DFT results

| crystal | symmetry | case | method | remark | formation energy [eV per atom] | experiment |
|---|---|---|---|---|---|---|
| trigonal Y₃PBi₂ | P-3m1 | - | AM05 | doubtful: it includes the strain energy of another functional's geometry | -1.15 | - |
| MnTi2S4 | C2/m | - | r²SCAN | doubtful | -1.52 | - |
| tetragonal ordered ZnSe₀.₅Te₀.₅ | I-42d | - | r2SCAN+rVV10 | - | -0.66 | - |
| ullmannite-type IrBiS | - | - | HSE06 | - | -0.41 | - |
| monoclinic WMoS₂Se₂ | C2/m | two-dimensional (2D) nanosheet, 1 layer | rVV10 | - | -0.63 | - |
| In4PN3 | P63mc | - | MACE-MPA-0+D3(BJ) (machine-learned potential) | - | -0.03 | - |
| monoclinic SbSeO | C2 | - | r2SCAN+D3(BJ) | - | -0.78 | - |
| CeU3B3C5 | Pmm2 | - | MS-B86bl | doubtful: it includes the strain energy of another functional's geometry | -0.30 | - |
| tetragonal CaPt₂AlGe | P4/nmm | - | r2SCAN+SOC | - | -0.97 | - |
| hexagonal lead sulphide (PbS) | P6₃/mmc | - | PBEsol | - | -0.49 | PbS (Fm-3m): formation enthalpy -98 kJ/mol (give or take 0.023, at 298 K, by oxide melt solution calorimetry) |
| tetragonal Ti₄RuCoCu₂ | P4mm | - | HSE06 | doubtful: it includes the strain energy of another functional's geometry | -0.21 | - |
| rhombohedral Ta₂VN₃ | R32 | - | RPA@r2SCAN | - | -1.23 | - |
| cubic Pb₆HfO₈ | Fm-3m | - | r²SCAN | - | -1.61 | - |
| Ba2Zn2SeS3 | Pm | - | PBEsol | - | -1.35 | - |
| trigonal disilicon tritelluride (Si₂Te₃) | P-31m | - | HSE06 | doubtful: it includes the strain energy of another functional's geometry | 0.01 | Si2Te3 (P-31c): formation enthalpy -18.3 kcal/mol, or -0.159 eV/atom (mass spectrometry of vapour) |
| Sc10Sb3As5Se2 | Pm | - | BEEF-vdW | doubtful: it includes the strain energy of another functional's geometry | -1.25 | - |
| monoclinic In₂GaAlSe₆ | C2/c | - | PBEsol | - | -0.55 | - |
| monoclinic Pt₄SSe₄Te₃ | Pm | two-dimensional (2D) nanosheet, 1 layer | MACE-MPA-0 (machine-learned potential) | doubtful: it includes the strain energy of another functional's geometry | -0.36 | - |
| tetragonal TiTaNb₂N₄ | P4mm | - | PBEsol | - | -1.35 | - |
| monoclinic Ti₃GaC | C2/m | - | HSE06 | doubtful: it includes the strain energy of another functional's geometry | -0.70 | - |
| orthorhombic In₃LaY₂Ga₃ | Amm2 | - | SCAN | doubtful: it includes the strain energy of another functional's geometry | -0.67 | - |
| monoclinic Mg₄SnTe₄Se | Cm | - | HSE06 | - | -0.88 | - |
| monoclinic NbMoS₃Se | Cm | - | TM | doubtful: it includes the strain energy of another functional's geometry | -1.01 | - |
| hexagonal La₆InGe₂ | P-62m | - | PBEsol | - | -0.56 | - |